First-principles data

Ti6Ni2N(100) surface (C2/m), 10.1-Å-thick slab by HSE → calculated band-gap energy 0.00 eV
Mg3HgTe4 (P-43m), Bi substituting for Te, 1 in 16 by rMGGAC → calculated widest DOS gap near the Fermi level E_F 1.837 eV, calculated E_LUMO − E_HOMO 0.000 eV
PbO (plumbous oxide) (P6_3mc) by HSE → calculated E_g (direct) 2.825 eV, hole conductivity effective mass (directional harmonic mean) 1.158 m₀ [measured: PbO (P4/nmm): smallest direct gap = 2.84 eV (300 K, optical absorption)]
V2WFe (Fm-3m), neutral iron-site vacancy (v_Fe), 32-atom supercell by r²SCAN (remark: doubtful: the average over energy may be far from the value at the Fermi level itself, and can even change the other way) → electronic density of states near the Fermi level (within about 0.4 eV) 0.608 states/eV per atom
CdHg2Te3 (I-4m2), silver incorporated on the mercury sublattice (Ag_Hg), substitution level 1/10 by r²SCAN → cell parameter a 4.633 Å, unit-cell edge length c 19.58 Å, average distance from the dopant site to its 4 nearest neighbors 2.768 Å, change in cell volume per atom -1.197 %
TlNbOBr4 (C2), freestanding sheet, 1-layer slab by optB88-vdW → ionization potential (IP) 7.01 eV
Cu4Al3 (R3m), (11-20) surface, 5.4 Å film by r²SCAN → mean nearest-neighbor separation 2.440 Å, z_max − z_min of the slab's atomic positions 4.270 Å, min. internuclear distance 2.397 Å
CsCdN3O6 (R3), neutral hydrogen interstitial (H_i), 33-atom supercell, referenced to the pure elements by optB88-vdW (remark: doubtful: it includes the strain energy of another functional's geometry) → formation energy E_f 0.57 eV
SrIn8 (I4/mmm), neutral strontium interstitial (Sr_i), 27-atom supercell by LDA (VWN) (remark: doubtful: the cells may differ in a second way, such as a distortion that only some of them made, so their differences needn't come from the stated change) → electronic density of states near the Fermi level (within about 0.4 eV) 0.448 states/eV per atom
La2Pd3IrSn4 (C222), nickel incorporated on the palladium sublattice (Ni_Pd) (4-fold site), substitution level 1/9 by r2SCAN+rVV10 (remark: doubtful: it includes the strain energy of another functional's geometry) → ΔE_sub 0.75 eV
ordered Sr0.8Ca0.2O(110) surface (I4/m), 5.6-Å-thick slab by vdW-DF → ionization potential (IP) 2.85 eV
Ta5Mo2, (001)-oriented film, film thickness ~14 Å, {310}-oriented with respect to the parent cubic axes, Nb in place of the outermost Ta by r²SCAN → vacuum work function 3.59 eV
NiGe2 (nickel digermanide) (Fm-3m), (311) surface, 8.5-Å-thick slab by GGA-PBEsol → surface energy γ 1.13 J/m^2
SrZnBiH(11-20) surface (P3m1), 13.5-Å-thick slab by r²SCAN → ionization potential (IP) 4.37 eV
BeZnTe2(010) surface (Cm), 8.2-Å-thick slab by HSE → CBM depth below vacuum 3.05 eV
YbCuSb (P6_3/mmc) by r2SCAN+SOC (remark: doubtful) → electronic density of states near the Fermi level (within about 0.4 eV) 3.513 states/eV per atom